{"formula": "Ge2NiPt", "sg": "Pmn2_1", "case": "under uniaxial strain of -1% in the [010] direction", "xc": "PET-OMat-S (machine-learned potential)", "volume [Å³/atom]": 15}
{"formula": "GeIrNiSi", "sg": "Pmc2_1", "case": "under uniaxial strain of +3.6% in the [001] direction", "xc": "r2SCAN", "volume [Å³/atom]": 14}
{"formula": "PbMg2Se3", "sg": "P-3m1", "xc": "PET-MAD-S 1.6 (machine-learned potential)", "volume [Å³/atom]": 23}
{"formula": "Pb2TiSnO6", "sg": "P4/mmm", "xc": "PBEsol", "volume [Å³/atom]": 13}
{"formula": "silver gallate (AgGaO2)", "sg": "P3m1", "expt.": "AgGaO2 (Pna21): volume = 13.59 Å³/atom (293 K, diffraction)", "xc": "r2SCAN", "volume [Å³/atom]": 13}
{"formula": "AsGa2Sb", "sg": "P-4m2", "case": "under 2 GPa pressure", "xc": "PET-OMAD-S (machine-learned potential)", "volume [Å³/atom]": 20}
{"formula": "CLi6S", "sg": "P-6m2", "case": "-1.5% (0001) biaxial strain", "xc": "MACE-MPA-0 (machine-learned potential)", "volume [Å³/atom]": 12}
{"formula": "As2B3GaN2", "sg": "Amm2", "xc": "PBEsol", "volume [Å³/atom]": 11}
{"formula": "Sc3YN", "sg": "Pm-3m", "xc": "LDA", "volume [Å³/atom]": 18}
{"formula": "AlGeTa2", "sg": "Immm", "xc": "PBE", "volume [Å³/atom]": 17}
{"formula": "Hg3AsSe4I", "sg": "P63mc", "case": "at 4.5 GPa", "xc": "PET-MAD-S 1.6+D3(BJ) (machine-learned potential)", "volume [Å³/atom]": 25}
{"formula": "MgCuPI", "sg": "P4/mmm", "xc": "PBE", "volume [Å³/atom]": 21}
{"formula": "CaMn2F8", "sg": "I422", "xc": "PBE+U", "volume [Å³/atom]": 14}
{"formula": "Ga2S2Te", "sg": "I4/mmm", "xc": "PET-MAD-S 1.6 (machine-learned potential)", "volume [Å³/atom]": 20}
{"formula": "BaPb2S6Sr", "sg": "I-42m", "case": "under 3 GPa pressure", "xc": "PET-OMAD-S (machine-learned potential)", "volume [Å³/atom]": 26}
{"formula": "Pb2Rh", "sg": "I4/mcm", "expt.": "volume = 21.64 Å³/atom (diffraction)", "xc": "r2SCAN", "volume [Å³/atom]": 22}
{"formula": "zinc-blende cadmium(II) telluride", "case": "under uniaxial strain of -3% in the [111] direction", "expt.": "unstrained CdTe (F-43m): volume = 34.01 Å³/atom (diffraction)", "xc": "LDA", "volume [Å³/atom]": 33}
{"formula": "cubic aluminium arsenide", "expt.": "volume = 22.67 Å³/atom (diffraction)", "xc": "PBEsol", "volume [Å³/atom]": 23}
{"formula": "α-germanium(II) selenide", "expt.": "volume = 22.91 Å³/atom (diffraction)", "xc": "LDA", "volume [Å³/atom]": 22}
{"formula": "fcc gold", "expt.": "volume = 16.96 Å³/atom (diffraction)", "xc": "SevenNet-l3i5 (machine-learned potential)", "volume [Å³/atom]": 18}
{"formula": "Mn2FeNi", "sg": "P4/mmm", "xc": "SevenNet-l3i5 (machine-learned potential)", "remark": "doubtful: it relaxed to a cell whose proportions differ from the given one's by over 8%", "volume [Å³/atom]": 12}
{"formula": "Ge3Hf3N8", "sg": "Pm", "xc": "MACE-MPA-0 (machine-learned potential)", "volume [Å³/atom]": 14}
{"formula": "Pt2W", "sg": "Immm", "xc": "r2SCAN", "volume [Å³/atom]": 15}
{"formula": "Au3Pt4", "sg": "R3m", "xc": "LDA", "volume [Å³/atom]": 16}
{"formula": "ZnAl2O4 spinel", "sg": "Fd-3m", "expt.": "volume = 9.46 Å³/atom (diffraction)", "xc": "rigid-ion Morse (force field)", "volume [Å³/atom]": 9}
{"formula": "cubic perovskite sodium metatantalate", "case": "under 16 GPa pressure", "expt.": "NaTaO3 (Pm-3m) at ambient pressure: volume = 12.15 Å³/atom (diffraction)", "xc": "LDA", "volume [Å³/atom]": 11}
{"formula": "Al2HfO6Sr", "sg": "R32", "xc": "SevenNet-l3i5 (machine-learned potential)", "volume [Å³/atom]": 10}
{"formula": "4H-CdI2", "sg": "P63mc", "expt.": "CdI2 (P3m1): volume = 35.48 Å³/atom (diffraction)", "xc": "PBE+D3(BJ)", "volume [Å³/atom]": 35}
{"formula": "delta-tungsten mononitride", "expt.": "volume = 10.23 Å³/atom (diffraction)", "xc": "optB88-vdW", "volume [Å³/atom]": 10}
{"formula": "yttrium monoaluminate (YAlO3)", "sg": "R32", "expt.": "YAlO3 (P63/mmc): volume = 12.34 Å³/atom (diffraction)", "xc": "MACE-MPA-0 (machine-learned potential)", "volume [Å³/atom]": 12}
{"formula": "CdS3Se3Zn5", "sg": "Cm", "xc": "PET-OMat-S (machine-learned potential)", "volume [Å³/atom]": 23}
{"formula": "BST 50/50 (BaSrTi2O6)", "sg": "Amm2", "xc": "PBEsol", "volume [Å³/atom]": 12}